- tetragonal Pt₂Pd₃ in I4/mmm: PBEsol elastic constant C33 288.9 GPa, elastic constant C44 82.31 GPa, Poisson's ratio (Hill average) 0.377, longitudinal speed of sound in a polycrystal 4.498 km/s, transverse speed of sound in a polycrystal 2.000 km/s, elastic Debye temperature 274.3 K
- rhombohedral Sc₄PdPt₂Ga in R3̄m: r2SCAN elastic constant C33 201.4 GPa, elastic constant C44 36.21 GPa, Poisson's ratio (Hill average) 0.347, longitudinal speed of sound in a polycrystal 4.614 km/s, transverse speed of sound in a polycrystal 2.232 km/s, elastic Debye temperature 285.0 K
- tetragonal Ca₂GeO₄ in I4/mmm, pressure: 16 GPa: r2SCAN elastic constant C33 421.8 GPa, elastic constant C44 100.6 GPa, Poisson's ratio (Hill average) 0.278, longitudinal speed of sound in a polycrystal 8.934 km/s, transverse speed of sound in a polycrystal 4.957 km/s, elastic Debye temperature 744.7 K
- trigonal HfPt₂S₃Se₃ in P3m1: rVV10 elastic constant C33 39.22 GPa, elastic constant C44 19.66 GPa, Poisson's ratio (Hill average) 0.233
- trigonal MgY₂S₃ in P3̄m1: r2SCAN elastic constant C33 140.2 GPa, elastic constant C44 62.05 GPa, Poisson's ratio (Hill average) 0.267, longitudinal speed of sound in a polycrystal 6.089 km/s, transverse speed of sound in a polycrystal 3.433 km/s, elastic Debye temperature 417.9 K
- trigonal InGaSSe in P3m1: rev-vdW-DF2 elastic constant C33 31.59 GPa, elastic constant C44 10.86 GPa, Poisson's ratio (Hill average) 0.257
- trigonal CsZnInCl₆ in P312: PBEsol+D3 elastic constant C33 19.93 GPa, elastic constant C44 7.34 GPa, Poisson's ratio (Hill average) 0.355, longitudinal speed of sound in a polycrystal 3.000 km/s, transverse speed of sound in a polycrystal 1.422 km/s, elastic Debye temperature 152.7 K
- TiB2 in P6/mmm, on the lattice of CrB2: PBEsol elastic constant C33 730.0 GPa, elastic constant C44 413.3 GPa, Poisson's ratio (Hill average) 0.162, longitudinal speed of sound in a polycrystal 13.22 km/s, transverse speed of sound in a polycrystal 8.397 km/s, elastic Debye temperature 1412 K [experiment: unstrained TiB2 (P6/mmm): C33 432 GPa (single crystal, dynamic resonance), C44 262.6 GPa (single crystal, 300 K), Poisson's ratio 0.11 (298 K), longitudinal speed of sound 11.4 km/s (polycrystal, 293 K, evaluation of measured elastic moduli), transverse speed of sound 7450 m/s (ceramic, ultrasonic), Debye temperature 807 K (calorimetric, low temperature, acoustic modes only convention, low-temperature heat capacity)]
- ScPt5As in P4/mmm: PBEsol elastic constant C33 297.2 GPa, elastic constant C44 82.88 GPa, Poisson's ratio (Hill average) 0.332, longitudinal speed of sound in a polycrystal 4.458 km/s, transverse speed of sound in a polycrystal 2.234 km/s, elastic Debye temperature 296.4 K
- trigonal SrRu₂Se₆ in P3̄1m: PBEsol elastic constant C33 95.38 GPa, elastic constant C44 43.69 GPa, Poisson's ratio (Hill average) 0.312, longitudinal speed of sound in a polycrystal 4.444 km/s, transverse speed of sound in a polycrystal 2.323 km/s, elastic Debye temperature 275.4 K
- rhombohedral Mo₃Pt₂Cu₃ in R32: PBEsol elastic constant C33 370.8 GPa, elastic constant C44 57.75 GPa, Poisson's ratio (Hill average) 0.329, longitudinal speed of sound in a polycrystal 4.952 km/s, transverse speed of sound in a polycrystal 2.500 km/s, elastic Debye temperature 344.3 K
- tetragonal Ba₂ZrPbO₆ in P4/mmm: SCAN elastic constant C33 275.3 GPa, elastic constant C44 77.72 GPa, Poisson's ratio (Hill average) 0.253, longitudinal speed of sound in a polycrystal 5.987 km/s, transverse speed of sound in a polycrystal 3.443 km/s, elastic Debye temperature 459.2 K
- tetragonal Fe₂Al₃ in I4/mmm: PBEsol elastic constant C33 223.1 GPa, elastic constant C44 142.2 GPa, largest spin moment on one atom 0.122 μB, Poisson's ratio (Hill average) 0.237, longitudinal speed of sound in a polycrystal 7.607 km/s, transverse speed of sound in a polycrystal 4.466 km/s
- CuAlBr4 in I-4, on the lattice of CuGaBr4: HSE06 elastic constant C33 14.92 GPa, elastic constant C44 7.34 GPa, Poisson's ratio (Hill average) 0.147, longitudinal speed of sound in a polycrystal 1.846 km/s, transverse speed of sound in a polycrystal 1.187 km/s, elastic Debye temperature 121.1 K
- CaTi2In4 in I4/mmm: HISS elastic constant C33 151.7 GPa, elastic constant C44 30.91 GPa, Poisson's ratio (Hill average) 0.275, longitudinal speed of sound in a polycrystal 4.512 km/s, transverse speed of sound in a polycrystal 2.514 km/s, elastic Debye temperature 297.4 K
- trigonal InS in P3̄m1: r²SCAN+D3(BJ) elastic constant C33 30.78 GPa, elastic constant C44 10.81 GPa, Poisson's ratio (Hill average) 0.259
- tetragonal CdSc₂CSn in P4/mmm: BLYP elastic constant C33 133.1 GPa, elastic constant C44 44.91 GPa, Poisson's ratio (Hill average) 0.243, longitudinal speed of sound in a polycrystal 5.196 km/s, transverse speed of sound in a polycrystal 3.027 km/s, elastic Debye temperature 369.3 K
- SrPbTe2 in P4/mmm, on the lattice of CaPbTe2: PBEsol elastic constant C33 132.8 GPa, elastic constant C44 9.46 GPa, Poisson's ratio (Hill average) 0.304
- trigonal CaH₂S₂ in P3̄m1: LDA elastic constant C33 36.69 GPa, elastic constant C44 12.53 GPa, Poisson's ratio (Hill average) 0.317
- rhombohedral Co₂NiAl₄ in R3̄m: r2SCAN elastic constant C33 275.4 GPa, elastic constant C44 95.81 GPa, Poisson's ratio (Hill average) 0.238, longitudinal speed of sound in a polycrystal 7.433 km/s, transverse speed of sound in a polycrystal 4.359 km/s, elastic Debye temperature 616.6 K
- tetragonal LaSc₂ZnN in P4/mmm: r2SCAN elastic constant C33 186.0 GPa, elastic constant C44 46.32 GPa, Poisson's ratio (Hill average) 0.254, longitudinal speed of sound in a polycrystal 5.541 km/s, transverse speed of sound in a polycrystal 3.180 km/s, elastic Debye temperature 386.6 K
- rhombohedral LuNi₂TaO₆ in R3: HSE06 elastic constant C33 257.2 GPa, elastic constant C44 85.33 GPa, largest spin moment on one atom 1.722 μB, Poisson's ratio (Hill average) 0.306, longitudinal speed of sound in a polycrystal 5.806 km/s, transverse speed of sound in a polycrystal 3.070 km/s
- tetragonal Au₅PbGe in P4/mmm: PBEsol elastic constant C33 141.2 GPa, elastic constant C44 6.23 GPa, Poisson's ratio (Hill average) 0.465, longitudinal speed of sound in a polycrystal 2.796 km/s, elastic Debye temperature 90.49 K
- tetragonal Rh₅Fe in P4/mmm: PBEsol elastic constant C33 403.0 GPa, elastic constant C44 190.8 GPa, highest zone-centre vibration of the computed cell 265.8 cm⁻¹, largest spin moment on one atom 2.484 μB, Poisson's ratio (Hill average) 0.252, longitudinal speed of sound in a polycrystal 6.255 km/s